DFT-PBE predicts that a (0 1 0)-oriented Y2HfGeO7 surface [Cm] (9.3 Å film) has an E_vac − E_VBM of 5.75 eV. DFT-PBEsol gives FeGa [Pm-3m] a cell volume per atom of 11.8 Å³/atom. Experiment gives FeGa (R-3m) a volume of 13.33 Å³/atom (diffraction). DFT (LDA) gives the (110) surface of WMo4 [I4/m] (9.9 Å film) a DOS near E_F (about ±0.2 eV) of 0.739 states/eV per atom. HSE06@PBE predicts that a slab model of the (100) surface of ZrO2 (about 9 Å thick, with Hf for the outermost Zr) has an EA of 1.31 eV. optB88-vdW gives a (1 0 0)-oriented CoNiSi4 surface [C2/m] (6.2 Å film) (remark: doubtful: it includes the strain energy of another functional's geometry) a surface energy σ of 1.40 J/m2. vdW-DF2 predicts that the (11-20) surface of InGaSbAs [R3m] (4.3 Å film) has an EA of 3.79 eV. DFT (r2SCAN) gives SnSiGe2 [Pm] a DOS near E_F (about ±0.4 eV) of 0.043 states/eV per atom. r2SCAN+D3(BJ)-ATM gives CdTeMoO6 [P-421m] (remark: doubtful) a hole effective mass (harmonic mean over directions) of 2.357 m_e.